First-principles data

* L12 Pt3Ti, +2% uniaxial strain along [111], other dimensions held: r²SCAN (remark: without LO-TO splitting) highest-frequency Γ mode without LO–TO splitting 171 cm⁻¹
* tetragonal AlB2As3 (I-4m2, tetragonal): GGA-PBEsol (remark: without LO-TO splitting) highest-frequency Γ mode without LO–TO splitting 648 cm⁻¹
* rhombohedral Ag2TeF6 (R-3, rhombohedral): r2SCAN+D3(BJ) (remark: without LO-TO splitting) highest-frequency Γ mode without LO–TO splitting 483 cm⁻¹
* Ge2PtS6 (C2/m): r2SCAN+rVV10 (remark: without LO-TO splitting) highest-frequency Γ mode without LO–TO splitting 366 cm⁻¹
* wurtzite GaP, at 1.5 GPa: GGA-PBEsol (remark: without LO-TO splitting) highest-frequency Γ mode without LO–TO splitting 375 cm⁻¹ [experiment: GaP (zincblende, F-43m) at ambient pressure: highest zone-centre phonon 365 cm⁻¹ (quoted experimental phonon frequency)]
* monoclinic TlRbI2O6 (Pm, monoclinic), on the lattice of KRbI2O6: HSE (remark: without LO-TO splitting) highest-frequency Γ mode without LO–TO splitting 830 cm⁻¹
* trigonal FrRbAg2Te2 (francium rubidium silver telluride) (P-3m1, trigonal), at 1.5 GPa: HSE (remark: without LO-TO splitting) highest-frequency Γ mode without LO–TO splitting 140 cm⁻¹
* CaVPt2Sn (I-4m2): GGA-PBEsol (remark: without LO-TO splitting) highest-frequency Γ mode without LO–TO splitting 230 cm⁻¹
* monoclinic Sr2InBiO6 (strontium indium bismuth oxide) (C2/m, monoclinic): r²SCAN (remark: without LO-TO splitting) highest-frequency Γ mode without LO–TO splitting 671 cm⁻¹
* tetragonal Y-Ni-Ga compound Y2NiGa (P4/mmm, tetragonal): LDA (remark: without LO-TO splitting) highest-frequency Γ mode without LO–TO splitting 180 cm⁻¹
* trigonal SnSiC (P-3m1, trigonal), -1.5% uniaxial strain along [1-100]: GGA-PBEsol (remark: without LO-TO splitting) highest-frequency Γ mode without LO–TO splitting 838 cm⁻¹
* orthorhombic NbAg3Se2Te2 (Cmm2, orthorhombic): PET-OMAD-S (machine-learned potential) (remark: without LO-TO splitting) highest-frequency Γ mode without LO–TO splitting 279 cm⁻¹
* monoclinic HgAg2SiSe3Te (Cm, monoclinic), +0.75% biaxial strain in the (001) plane: r²SCAN (remark: without LO-TO splitting) highest-frequency Γ mode without LO–TO splitting 396 cm⁻¹
* ε-FeSi, +3% biaxial strain in the (001) plane: PET-MAD-S 1.6 (machine-learned potential) (remark: without LO-TO splitting) highest-frequency Γ mode without LO–TO splitting 450 cm⁻¹ [experiment: unstrained FeSi (cubic B20, P213): highest zone-centre phonon 454 cm⁻¹ (single crystal, 4 K, far-infrared reflectivity)]
* orthorhombic Mg2SnO4 (magnesium tin oxide) (Cmc21, orthorhombic), at 5 GPa: r2SCAN+D3(BJ) (remark: without LO-TO splitting) highest-frequency Γ mode without LO–TO splitting 736 cm⁻¹
* orthorhombic Sc2NiSb (scandium nickel antimonide) (Amm2, orthorhombic): HSE (remark: without LO-TO splitting) highest-frequency Γ mode without LO–TO splitting 246 cm⁻¹
* rhombohedral TaNbMo2C3 (tantalum niobium molybdenum carbide) (R3m, rhombohedral): GGA-PBEsol (remark: without LO-TO splitting) highest-frequency Γ mode without LO–TO splitting 686 cm⁻¹
* rhombohedral BaBi2Al2O7 (barium bismuth aluminum oxide) (R32, rhombohedral), -0.75% biaxial strain in the (0001) plane: GGA-PBEsol (remark: without LO-TO splitting) highest-frequency Γ mode without LO–TO splitting 916 cm⁻¹
* CuCl3 (C2/m): HSE06+D3(BJ) (remark: not the ground state; without LO-TO splitting) highest-frequency Γ mode without LO–TO splitting 304 cm⁻¹
* In3Ga5P2As6 (R3m), at 1 GPa: r²SCAN (remark: without LO-TO splitting) highest-frequency Γ mode without LO–TO splitting 368 cm⁻¹
* orthorhombic HgAu2GeS2Te2 (Fmm2, orthorhombic): r²SCAN (remark: without LO-TO splitting) highest-frequency Γ mode without LO–TO splitting 323 cm⁻¹
* tetragonal La-Cu-Al-Ga compound LaCuAl2Ga (I4mm, tetragonal): MACE-MPA-0 (machine-learned potential) (remark: without LO-TO splitting) highest-frequency Γ mode without LO–TO splitting 278 cm⁻¹
* cubic Mg-V-Fe compound MgVFe4 (F-43m, cubic), on the lattice of MgTiFe4: r²SCAN (remark: doubtful; without LO-TO splitting) highest-frequency Γ mode without LO–TO splitting 374 cm⁻¹
* TaTiSi2P2 (P4mm): PET-OMAD-S (machine-learned potential) (remark: without LO-TO splitting) highest-frequency Γ mode without LO–TO splitting 467 cm⁻¹
* monoclinic Co-Ag-Sn compound CoAg4Sn (C2/m, monoclinic): PET-OMat-S (machine-learned potential) (remark: without LO-TO splitting) highest-frequency Γ mode without LO–TO splitting 173 cm⁻¹
* trigonal Al2NP (P3m1, trigonal): GGA-PBEsol (remark: without LO-TO splitting) highest-frequency Γ mode without LO–TO splitting 642 cm⁻¹
* AlB4N5 (I-4): PET-OMAD-S (machine-learned potential) (remark: without LO-TO splitting) highest-frequency Γ mode without LO–TO splitting 1029 cm⁻¹
* hexagonal NiVP2 (nickel vanadium phosphide) (P63/mmc, hexagonal): HSE (remark: without LO-TO splitting) highest-frequency Γ mode without LO–TO splitting 419 cm⁻¹
* ZrV3CN3 (Amm2): GGA-PBEsol (remark: without LO-TO splitting) highest-frequency Γ mode without LO–TO splitting 742 cm⁻¹
* rhombohedral Sc-Pb compound Sc3Pb2 (R-3m, rhombohedral): GGA-PBEsol (remark: without LO-TO splitting) highest-frequency Γ mode without LO–TO splitting 262 cm⁻¹
* tetragonal Sr2PtH4 (strontium platinum hydride) (I4/mmm, tetragonal), +1% biaxial strain in the (001) plane: GGA-PBEsol (remark: without LO-TO splitting) highest-frequency Γ mode without LO–TO splitting 1995 cm⁻¹
* trigonal Cd2MgS2Te (P3m1, trigonal): r²SCAN (remark: without LO-TO splitting) highest-frequency Γ mode without LO–TO splitting 303 cm⁻¹